First-principles data

According to PBE, TmFeAl in Amm2, #38 has a volume of 18 Å³ per atom.
According to GLLB-SC, sodium indate in R-3m, #166 (+2.4% biaxial (0001) strain at constant perpendicular cell length) has a theoretical smallest direct gap of 4.071 eV. In the lab, unstrained NaInO2 (rhombohedral delafossite, R-3m) shows a band gap of 3.9 eV (powder, diffuse reflectance spectroscopy).
At the PBE+D3(BJ) level, Mo3WS8 in Pmm2 (+0.8% biaxial strain in the (010) plane) shows a volume of 18 Å³ per atom.
At the PET-OMat-S (machine-learned potential) level, Ti$_{2}$Co$_{3}$Al$_{3}$ in P-4m2, #115 (-0.75% (001) biaxial strain) shows a volume of 13 Å³ per atom.
At the MACE-MPA-0 (machine-learned potential) level, MnFePd$_{3}$Ni$_{3}$ in P4mm, #99 shows a bulk modulus of 169 GPa.
According to MACE-MPA-0 (machine-learned potential), TaSbSe$_{5}$ in Pm, #6 (remark: without LO-TO splitting) has a top optical phonon of 267 cm⁻¹.
According to optB88-vdW, 2H-tungsten disulphide in P6$_{3}$/mmc, #194 (+1.5% (0001) biaxial strain) has a theoretical band gap of 0.9 eV. In experiments on unstrained WS2 (P63/mmc), the band gap is 1.35 eV (indirect, bulk).
At the GW (G0W0 from PBE) level, ordered WS$_{1.25}$Se$_{0.75}$ in Pm, #6 (-0.5% (001) biaxial strain) shows a theoretical smallest direct gap of 1.509 eV.